Calculated properties

Compound & Symmetry & Case & experimental value & Method & Remark & Theoretical energy band gap [eV] \\
\hline
CaAu2Sn7 & I4/mmm & +1.5% uniaxial strain along [001] & - & DFT (r2SCAN) & - & 0.00 \\
C$_{18}$H$_{14}$O$_{2}$Se$_{2}$ & P$\bar{1}$ & -1.5% biaxial strain in the (001) plane & - & r²SCAN50 & - & 3.58 \\
Ag5FBr4 & I4/mmm & - & - & GFN1-xTB (tight binding) & - & 1.28 \\
C$_{5}$Nb$_{3}$W$_{2}$ & R$\bar{3}$m & - & - & DFT (r2SCAN) & - & 0.00 \\
AgAuO$_{2}$Pb & C2/c & - & - & DFT (LDA) & doubtful: it relaxed to a cell whose proportions differ from the given one's by over 8% & 0.26 \\
MoP$_{2}$Sb$_{2}$W & Cm & +2.4% biaxial strain in the (001) plane & - & DFT (PBEsol) & - & 0.00 \\
La$_{2}$SbSe & Fd$\bar{3}$m & -1.2% biaxial strain in the (001) plane & - & DFT (PBEsol) & - & 0.00 \\
beta-tellurium dioxide & - & +1.6% uniaxial strain along [001], other dimensions held & unstrained TeO2 (Pbca): optical gap = 3.7 eV (optical absorption) & rev-vdW-DF2 & - & 2.07 \\
CdO$_{6}$Sc$_{2}$Si & R3 & on the lattice of CdIn2SiO6 & - & DFT (PBEsol) & - & 3.29 \\
pilsenite (Bi4Te3) & R-3m & - & - & LDA (VWN) & - & 0.00 \\
AgLi$_{2}$NaRb$_{4}$Te$_{4}$ & I$\bar{4}$2m & - & - & TPSSh & - & 2.53 \\
CTe2 & R-3c & at 1 GPa & - & LC-ωPBE & - & 5.61 \\
As2S2Se & R-3m & - & As2S2Se (amorphous): optical gap = 1.79 eV (298 K, photon energy where absorption coefficient is about 8 cm-1, optical transmission) & r²SCAN+D3(BJ) & - & 0.90 \\
MgSn2As2 & R-3m & - & - & hybrid DFT (HSE06) & - & 0.00 \\
Mn$_{3}$Pt & P$\bar{4}$m2 & +4.5% biaxial strain in the (100) plane, other dimensions held & unstrained Mn3Pt (cubic L1_2, Pm-3m): band gap = 0 eV (metallic, no gap) & DFT (r2SCAN) & - & 0.00 \\
AgH2PO4 & Fdd2 & - & - & hybrid DFT (HSE06) & - & 4.74 \\